Simulation summary

Compound, Space group, Case, Functional, Remark, Result, experiment
Nb2AsP, "Imm2, No. 44", "biaxially strained by +2% in the (001) plane, cell otherwise fixed", RPBE, doubtful, "near-Fermi-level density of states (DOS, window half-width ≈ 0.2 eV) 0.211 states/eV per atom", -
RuAl2, Fddd, +2% uniaxial strain along [100], AM05, -, "strain-induced change in total energy 5.248 meV atom⁻¹; σ (uniaxial, tension positive) 6.099 GPa", -
Al6N5P, "P-6m2, No. 187", -, PBE+D3(BJ), -, ρ 2.210 g/cm3; average nearest-neighbor distance ⟨dNN⟩ 1.904 angstrom; a 3.298 angstrom; length of lattice vector c 20.97 angstrom; average distance from the Al site to its 3 nearest neighbors 1.904 angstrom, -
Ge4Se3Te, Pm, -, rev-vdW-DF2, -, mh* (harmonic average over directions) 0.345 m₀, -
Nb2O5, "Cmmm, No. 65", +1.6% uniaxial strain parallel to [100], PBEsol, -, average volume per atom 13.8 Å^3/atom, unstrained Nb2O5 (C2/c): volume = 11.91 Å³/atom (diffraction)
NaHHf2O5, "Cm, No. 8", -, r2SCAN+D3(BJ), -, ρ 6.793 g/cm3; average nearest-neighbor distance ⟨dNN⟩ 1.803 angstrom; a 17.75 angstrom; b lattice parameter 3.785 angstrom; length of lattice vector c 3.378 angstrom; lattice parameter β (conventional cell) 96.82 degrees, -
NaLiTa2O6, Cmmm, -, PBEsol, -, electron band mass 0.42 m₀, -
Cs2AgBiCl6 double perovskite, Fm-3m, -, LAK, -, average volume per atom 32.3 Å^3/atom, "volume = 31.43 Å³/atom (293 K, diffraction)"
FeRhPtAl, "Pmmm, No. 47", P = 4.5 GPa, RPBE, -, "near-Fermi-level density of states (DOS, window half-width ≈ 0.2 eV) 0.714 states/eV per atom; average band velocity magnitude at EF 3.090 10⁵ m/s; spin polarisation near the Fermi level -66.02 %; largest atomic spin magnetic moment 2.929 Bohr magnetons", -
CsI, "Pm-3m, No. 221", with the lattice vectors of CsBr, HSE06@PBE, -, calculated min. direct gap 4.923 eV, unstrained CsI (Pm-3m): band gap = 6.2 eV
Na4Au2CS, "Amm2, No. 38", -, PBE+D3(BJ), -, average volume per atom 18.9 Å^3/atom, -
Bi3SbTe6, "R3m, No. 160", -, LDA, -, calculated min. direct gap 0.258 eV, -